At the PBEsol level, CeSn3 in Pm-3m shows a C33 of 105 GPa, a C44 of 46.4 GPa and a C66 of 46.4 GPa.
At the vdW-DF-cx level, K2Cd(CN)4 in Fd-3m shows a C33 of 19.9 GPa, a C44 of 2.5 GPa and a C66 of 2.5 GPa.
Experiment gives LuPO4 (I41/amd) a C33 of 382 GPa (Brillouin scattering), a C44 of 84.6 GPa (Brillouin scattering) and a C66 of 21.7 GPa (Brillouin scattering). At the vdW-DF2 level, zircon-type LuPO4 in No. 141 shows a C33 of 343 GPa, a C44 of 75.8 GPa and a C66 of 23.2 GPa.
In the lab, Os (P63/mmc) shows a C33 of 819.9 GPa (single crystal, 300 K), a C44 of 259.2 GPa (single crystal, 300 K) and a C66 of 268 GPa (single crystal). At the vdW-DF2 level, Os in P63/mmc shows a C33 of 662 GPa, a C44 of 203 GPa and a C66 of 207 GPa.
In experiments on Y2O3 (Ia-3), the C44 is 74.6 GPa (single crystal, 295 K, Brillouin spectroscopy). At the optB86b-vdW level, cubic Y2O3 in No. 206 shows a C33 of 215 GPa, a C44 of 75.4 GPa and a C66 of 75.4 GPa.
When MnAl2O4 (Fd-3m) is measured, the C44 is 124.9 GPa (single crystal, Brillouin scattering). According to r2SCAN0, MnAl2O4 spinel has a C33 of 289 GPa, a C44 of 120 GPa and a C66 of 120 GPa.
According to r2SCAN+rVV10, CaSnO3 in Pnma has a C33 of 267 GPa, a C44 of 81.2 GPa and a C66 of 101 GPa.
At the rev-vdW-DF2 level, orthorhombic perovskite CaZrO3 shows a C33 of 257 GPa, a C44 of 80.7 GPa and a C66 of 92.0 GPa.
According to r2SCANh, B3 BeTe has a C33 of 103 GPa, a C44 of 53.7 GPa and a C66 of 53.7 GPa.
According to vdW-DF2, filled skutterudite CeFe4P12 has a C33 of 264 GPa, a C44 of 104 GPa and a C66 of 104 GPa.
According to BEEF-vdW, ErPdBi in F-43m has a C33 of 116 GPa, a C44 of 37.5 GPa and a C66 of 37.5 GPa.
According to OFR2, RhAs3 in No. 204 has a C33 of 255 GPa, a C44 of 77.0 GPa and a C66 of 77.0 GPa.
At the rVV10 level, triclinic CuWO4 shows a C33 of 176 GPa, a C44 of 68.7 GPa and a C66 of 67.7 GPa.
At the rVV10 level, monoclinic ZrO2 in P21/c shows a C33 of 240 GPa, a C44 of 77.1 GPa and a C66 of 117 GPa.
Experiment gives AlN (P63mc) a C33 of 389 GPa, a C44 of 118 GPa (hexagonal, single crystal, 298 K) and a C66 of 131 GPa (single crystal, ultrasonic pulse-echo). According to rev-vdW-DF2, wurtzite AlN in No. 186 has a C33 of 361 GPa, a C44 of 113 GPa and a C66 of 125 GPa.
At the PBE level, GdVO4 in No. 141 shows a C33 of 283 GPa, a C44 of 41.7 GPa and a C66 of 15.2 GPa.
Measurements on LaNi5 (P6/mmm) find a C33 of 230 GPa (hexagonal) and a C44 of 59.9 GPa (hexagonal). According to r2SCAN, CaCu5-type LaNi5 in P6/mmm has a C33 of 280 GPa, a C44 of 66.1 GPa and a C66 of 50.4 GPa.
According to vdW-DF3-opt2, KPb2Cl5 in No. 14 (remark: it relaxed far from the starting structure) has a C33 of 39.2 GPa, a C44 of 13.0 GPa and a C66 of 16.9 GPa.
At the revPBE level, alpha-SnSe shows a C33 of 18.2 GPa, a C44 of 21.0 GPa and a C66 of 7.9 GPa.
At the HSE06 level, PdH in Fm-3m shows a C33 of 217 GPa, a C44 of 70.1 GPa and a C66 of 70.1 GPa.
According to r2SCAN0, Ti2AlN MAX phase has a C33 of 335 GPa, a C44 of 146 GPa and a C66 of 156 GPa.
Experimentally, CuCrO2 (R-3m) has a C33 of 470 GPa (experimental value quoted from Aktas et al.). According to BEEF-vdW, 3R-CuCrO2 has a C33 of 409 GPa, a C44 of 30.9 GPa and a C66 of 66.5 GPa.
According to HSEsol, cubic Sc2O3 has a C33 of 303 GPa, a C44 of 98.2 GPa and a C66 of 98.2 GPa.
As measured, LiF (Fm-3m) has a C44 of 63.64 GPa (NaCl type, single crystal, 298 K). At the revPBE level, LiF in Fm-3m shows a C33 of 89.4 GPa, a C44 of 56.6 GPa and a C66 of 56.6 GPa.
In the lab, MgAg (Pm-3m) shows a C44 of 51.7 GPa (beta', single crystal, 77 K). At the vdW-DF-cx level, beta′-MgAg shows a C33 of 88.3 GPa, a C44 of 53.2 GPa and a C66 of 53.2 GPa.
At the PBEsol level, ZrSi2 in Cmcm shows a C33 of 294 GPa, a C44 of 115 GPa and a C66 of 117 GPa.
Measurements on BN (F-43m) find a C44 of 480 GPa. At the HSE06+D3 level, BN in No. 216 shows a C33 of 855 GPa, a C44 of 497 GPa and a C66 of 497 GPa.
According to rVV10, BaZnF4 in No. 36 has a C33 of 77.6 GPa, a C44 of 17.9 GPa and a C66 of 27.6 GPa.
At the r2SCAN+U level, Fe2SiO4 in No. 62 shows a C33 of 267 GPa, a C44 of 33.9 GPa and a C66 of 24.7 GPa.
At the B3LYP level, rocksalt BaS in No. 225 shows a C33 of 85.5 GPa, a C44 of 20.3 GPa and a C66 of 20.3 GPa.
In the lab, Mg(OH)2 (P-3m1) shows a C33 of 46.3 GPa (brucite, trigonal, single crystal, 300 K, Brillouin scattering) and a C44 of 21.7 GPa (brucite, trigonal, single crystal, 300 K, Brillouin scattering). At the BLYP level, brucite (Mg(OH)2) shows a C33 of 16.8 GPa, a C44 of 11.5 GPa and a C66 of 49.7 GPa.
According to HSE06, CrVO4-type InVO4 has a C33 of 151 GPa, a C44 of 50.0 GPa and a C66 of 38.2 GPa.